DFT results

When rhombohedral perovskite LaCuO₃ (ε_[0001] = -1.2%, uniaxial) is calculated with r²SCAN, the unit-cell edge length a is 5.509 angstrom, the length of lattice vector c is 13.02 angstrom, the density is 7.294 g/cm³, the mean nearest-neighbour (NN) spacing is 2.051 angstrom, the shortest Cu–X distance (X in the first shell) is 1.945 angstrom and the distance from copper to the furthest atom in its first coordination sphere is 1.945 angstrom. In experiments on unstrained LaCuO3 (R-3c), a = 5.499, c = 13.217 Å (diffraction). We ran r²SCAN on BaCaAgBi (F4̄3m) and found that its unit-cell edge length a is 8.056 angstrom, its density is 6.278 g/cm³ and its mean nearest-neighbour (NN) spacing is 3.489 angstrom. When La₃Tl₃S₃TeSe₂ (Cm) is calculated with r²SCAN, the unit-cell edge length a is 7.602 angstrom, the cell length b is 13.17 angstrom, the length of lattice vector c is 8.068 angstrom, the density is 6.117 g/cm³, the mean nearest-neighbour (NN) spacing is 3.036 angstrom and the lattice parameter β (conventional cell) is 108.4 °. When wurtzite ZnO (P63mc) is calculated with HSE06, the unit-cell edge length a is 3.250 angstrom, the length of lattice vector c is 5.222 angstrom, the density is 5.658 g/cm³, the mean nearest-neighbour (NN) spacing is 1.977 angstrom, the shortest Zn–X distance (X in the first shell) is 1.977 angstrom and the distance from zinc to the furthest atom in its first coordination sphere is 1.987 angstrom. Measurements on it find a = 3.25, c = 5.19 Å (zincite) and a density of 5.606 g/cm³ (zincite). We ran r²SCAN on NiRhF6 (R-3) (-2.4% biaxial strain in the (0001) plane) and found that its unit-cell edge length a is 4.798 angstrom, its length of lattice vector c is 13.73 angstrom, its density is 5.016 g/cm³, its mean nearest-neighbour (NN) spacing is 1.930 angstrom, its shortest F–X distance (X in the first shell) is 1.926 angstrom and its distance from fluorine to the furthest atom in its first coordination sphere is 1.960 angstrom. When Mo2IrRh (P4/mmm) (+1.6% biaxial strain in the (001) plane) is calculated with r²SCAN, the unit-cell edge length a is 3.939 angstrom, the length of lattice vector c is 3.843 angstrom, the density is 13.56 g/cm³, the mean nearest-neighbour (NN) spacing is 2.751 angstrom, the shortest Mo–X distance (X in the first shell) is 2.751 angstrom and the distance from molybdenum to the furthest atom in its first coordination sphere is 2.785 angstrom. When Sc₆InAlN₈ (R3m) is calculated with r²SCAN, the unit-cell edge length a is 3.166 angstrom, the length of lattice vector c is 61.65 angstrom, the density is 4.874 g/cm³ and the mean nearest-neighbour (NN) spacing is 2.222 angstrom. We ran HSE06+D3 on NO₂ (Im3̄) (remark: doubtful: two programs disagree under rVV10) and found that its unit-cell edge length a is 7.834 angstrom. In the lab, NO2 (Im-3) shows a = 7.694 Å (single crystal, 20 K, single-crystal neutron diffraction).